Crystal; Symmetry; System; Method; Average volume per atom [Å3/atom]; experiment
SnGeCO; R3m; -; GGA-PBE; 15.4; -
orthorhombic CdZnGeO4; Imma; -; MACE-MPA-0 (machine-learned potential); 12.2; -
trigonal ZrSn3Se8; P-3m1; +0.75% biaxial strain in the (0001) plane; rVV10; 27.0; -
enargite-type Cu3PSe4; -; +1% biaxial strain in the (100) plane; PET-OMAD-S (machine-learned potential); 20.1; unstrained Cu3PSe4 (Pmn21): volume = 20.39 Å³/atom (diffraction)
monoclinic HfTiW2N4O4; Cm; -; GGA-PBE; 13.4; -
hexagonal WP2; P6_3/mmc; -; MACE-MPA-0 (machine-learned potential); 16.3; WP2 (Cmc21): volume = 14.64 Å³/atom (diffraction)
cubic LiCo3C; Pm-3m; no spin; GGA-PBE; 10.3; -
orthorhombic Fe2AlB2; Cmmm; +1.6% biaxial strain in the (001) plane; MACE-MPA-0 (machine-learned potential); 8.8; unstrained Fe2AlB2 (Cmmm): volume = 9.28 Å³/atom (diffraction)
monoclinic YScAlInN4; Cm; -1.2% uniaxial strain along [001]; GGA-PBE; 12.2; -
monoclinic ZrTiO4; C2/m; -1.5% biaxial strain in the (001) plane; rigid-ion Morse (force field); 12.6; -
hexagonal Cr4GaAlC2; P-6m2; -; PET-OMat-S (machine-learned potential); 11.1; -
trigonal Ga2AlN2Sb; P3m1; -; GGA-PBEsol; 16.1; -
cubic Hf3TiN4; Pm-3m; -; GGA-PBEsol; 10.9; -
cubic Na8SeS3; Pm-3m; -; PET-OMat-S (machine-learned potential); 24.4; -
trigonal Sc2GaN3; P-3m1; -0.8% uniaxial strain along [11-20]; GGA-PBEsol; 10.6; -
tetragonal Sr2RuHfO6; I4/m; -; LDA; 12.4; -
orthorhombic W3Ag; Cmmm; at 3 GPa; GGA-PBEsol; 15.7; -
Ta2NbVO10; Pm; -0.8% biaxial strain in the (001) plane; GGA-PBE; 13.6; -
monoclinic Ge4SSeTe2; Pm; -; LDA; 24.2; -
rhombohedral CdHgZn3S5; R3m; -1.6% biaxial strain in the (0001) plane; Stillinger-Weber (force field); 21.4; -
monoclinic TaVO5; P2_1/m; -1.5% biaxial strain in the (010) plane; r²SCAN; 12.7; unstrained TaVO5 (Pnma): volume = 16.19 Å³/atom (diffraction)
orthorhombic MnCoNi2; Pmm2; -; PET-OMat-S (machine-learned potential); 11.2; -
rhombohedral CrGeTe3; R-3; -; rev-vdW-DF2; 27.8; volume = 27.36 Å³/atom (270 K, diffraction)
monoclinic Pd3Co5Si8; Cm; +1% uniaxial strain along [100]; MACE-MPA-0 (machine-learned potential); 12.8; -